First-principles data

We ran DFT-r2SCAN on beta1-NdMg3 and found that its D(E) averaged from about 0.4 eV below to about 0.4 eV above E_F is 1.478 states/eV per atom, its electron spin polarization in an energy window around E_F is 64.31 % and its maximum local spin moment is 3.522 μB. As measured, it has an ordered moment of 1.3 μB (for Nd, at 2 K, by neutron diffraction).
When Zn3LaSi (Fmm2, #42) is calculated with DFT (LDA), the D(E) averaged from about 0.4 eV below to about 0.4 eV above E_F is 0.286 states/eV per atom.
We ran optB86b-vdW on Pt4Mo (I4/m, #87) and found that its D(E) averaged from about 0.4 eV below to about 0.4 eV above E_F is 0.920 states/eV per atom.
When Y6Sb3TeSe2 (C2/m, #12) is calculated with DFT-PBEsol, the D(E) averaged from about 0.4 eV below to about 0.4 eV above E_F is 0.383 states/eV per atom, the G_VRH is 40.61 GPa, the modulus of elasticity (Hill average) is 102.5 GPa, the highest Γ-point phonon frequency of the simulation cell is 200.6 cm⁻¹, the mixing enthalpy with respect to P4/mmm Y2SbTe and P4/mmm Y2SbSe is -1.743 meV per atom and the Hill-averaged Poisson ratio is 0.263.